Computed values

compound; symmetry; system; functional; result; lab value
orthorhombic HZO (HfZrO₄); Cmmm; +2% uniaxial deformation along [100]; DFT (PBEsol); "lattice constant a 6.964 Å; lattice parameter b 6.851 Å; cell length c 3.199 Å; calculated density 7.262 g cm⁻³; mean nearest-neighbour distance 2.090 Å; min. Hf–1NN distance 2.076 Å"; -
rutile tungsten dioxide; -; -; DFT (PBEsol); average volume per atom 11.0 Å3/atom; WO2 (P21/c): volume 11.09 Å³/atom (diffraction)
Ga3AlN2P2; P3m1; -; PET-OMat-S (machine-learned potential); "Voigt–Reuss–Hill shear modulus 54.60 GPa; isotropic Young's modulus in the Voigt–Reuss–Hill (VRH) scheme 138.1 GPa; elastic constant C11 165.9 GPa; elastic constant C12 55.86 GPa; elastic constant C13 52.18 GPa; elastic constant C33 237.5 GPa"; -
tetragonal Sc₂YN₃; I4/mmm; -; DFT-LDA; average volume per atom 12.0 Å3/atom; -
germanium (Ge); -; -; DFT-LDA; "Voigt–Reuss–Hill shear modulus 55.36 GPa; isotropic Young's modulus in the Voigt–Reuss–Hill (VRH) scheme 132.5 GPa; elastic constant C11 128.0 GPa; elastic constant C12 45.40 GPa; elastic constant C44 67.35 GPa"; shear modulus 54.5 GPa (isotropic aggregate from single-crystal elastic constants), Young's modulus 132 GPa, C11 128.35 GPa (single crystal, 298 K), C12 47.9 GPa (diamond, single crystal), C44 66.7 GPa (cubic, single crystal)
tetragonal Li₂TaSbO₆; P4/m; -; DFT (PBE); B0 152 GPa; -
tetragonal GaAl₇; P4/mmm; -; optB86b-vdW; computed band-gap energy 0.00 eV; -
hexagonal TaMo₂B₆; P6/mmm; -; SCAN; near-Fermi-level density of states (DOS, window half-width ≈ 0.2 eV) 0.455 states/eV per atom; -
orthorhombic ZrNb₅N₆; Cmmm; -; DFT (PBE); ΔEf -1.12 eV atom⁻¹; -
monoclinic TiVW₂N₂; C2; -; DFT (PBE); near-Fermi-level density of states (DOS, window half-width ≈ 0.4 eV) 0.469 states/eV per atom; -
trigonal Bi₅SbSe₆; P3m1; -; PBE+D3(BJ); ΔEf -0.30 eV atom⁻¹; -
Ni3AgCuIn; P-6m2; at 2.5 GPa; DFT (PBE); computed band-gap energy 0.00 eV; -